Calculated properties

Within vdW-DF-cx, AuLaSb2 (P4/nmm) is found to have a bulk modulus B of 74 GPa.
Within OFR2, alpha-GeTe (R3m) is found to have a bulk modulus B of 39 GPa. Experimentally, it has a bulk modulus of 38.7 GPa (rhombohedral, ceramic, 300 K, derived from ultrasonic sound velocities).
TbVO3 (P21/c) was studied in r2SCAN+U, where its bulk modulus B equals 202 GPa.
ZnAuLa2Si2 (P-6m2) was studied in r2SCAN, where its bulk modulus B equals 86 GPa.
Within vdW-DF-cx, bcc Rb is found to have a bulk modulus B of 3 GPa. In the lab, it shows a bulk modulus of 2.46 GPa (bcc (Rb-I), powder, 300 K, x-ray diffraction).
paraelectric SbSI (Pnma) was studied in vdW-DF-cx, where its bulk modulus B equals 23 GPa.
bcc Li was studied in AM05, where its bulk modulus B equals 13 GPa. In experiments on it, the bulk modulus is 11.5 GPa (compressibility).